α-ZnCl2: calculated and measured properties

### Density
| source | value | notes |
|---|---|---|
| lab | 2.91 g/cm³ | α |
| lab | 2.93 g/cm³ | α |
| lab | 3 g/cm³ | α, calculated from lattice parameters |
| HSE06+D3 | 3.12 g/cm³ | calculated |
| PBE+D3(BJ) | 3.08 g/cm³ | calculated |
| DFT-PBE | 2.633 g/cm³ | calculated |
| DFT-r2SCAN | 2.92 g/cm³ | calculated |
| DFT-HSE06 | 2.61 g/cm³ | calculated |
| DFT-PBEsol | 2.909 g/cm³ | calculated |
| r2SCAN+D4 | 3.06 g/cm³ | calculated |
| r2SCAN+rVV10 | 3.14 g/cm³ | calculated |
| rev-vdW-DF2 | 3.07 g/cm³ | calculated |

### Formation energy
| source | value | notes |
|---|---|---|
| lab | -415.3 kJ/mol, or -1.435 eV/atom | formation enthalpy, α, 298 K |
| r2SCAN+rVV10 | -1.421 eV/atom | calculated |
| DFT-PBEsol | -1.167 eV/atom | calculated |
| DFT-HSE06 | -1.32 eV/atom | calculated |
| HSE06+D3 | -1.35 eV/atom | calculated |
| PET-OMat-S (machine-learned potential) | -1.341 eV/atom | calculated |
| DFT-r2SCAN | -1.382 eV/atom | calculated |
| rev-vdW-DF2 | -1.28 eV/atom | calculated |
| r2SCAN+D4 | -1.416 eV/atom | calculated |

### Lattice constant c
| source | value | notes |
|---|---|---|
| lab | 10.33 Å | α |
| DFT-PBEsol | 10.01 Å | calculated |
| PBE+D3(BJ) | 10.34 Å | calculated |
| DFT-r2SCAN | 10.23 Å | calculated |
| DFT-PBE | 10.07 Å | calculated |

### Lattice constant a
| source | value | notes |
|---|---|---|
| lab | 5.398 Å | powder, X-ray diffraction |
| lab | 5.4 Å | X-ray diffraction |
| DFT-PBEsol | 5.485 Å | calculated |
| PBE+D3(BJ) | 5.33 Å | calculated |
| DFT-r2SCAN | 5.445 Å | calculated |
| DFT-PBE | 5.768 Å | calculated |